revM06 run on C34H30N4S2 (P-1), external pressure of 4 GPa (remark: doubtful) finished: computed bandgap energy = 1.28 eV
SevenNet-l3i5 (machine-learned potential) run on SrCaAuN (Cmcm) finished: lowest zone-center optical phonon frequency (negative if imaginary) = 38.33 1/cm
rSCAN run on h-BN (P63/mmc), -2.4% uniaxial strain along [1-100] finished: computed minimum vertical band gap = 4.192 eV [experimental value: BN (hexagonal (layered), P63/mmc): smallest direct gap 6.42 eV (film, 300 K, photocurrent excitation spectroscopy)]
DFT (LDA) run on CrB-type NbB (Cmcm), biaxially strained by +1% in the (010) plane finished: computed bandgap energy = 0.00 eV [experimental value: unstrained NbB (Cmcm): band gap 0 eV (a metal, no gap)]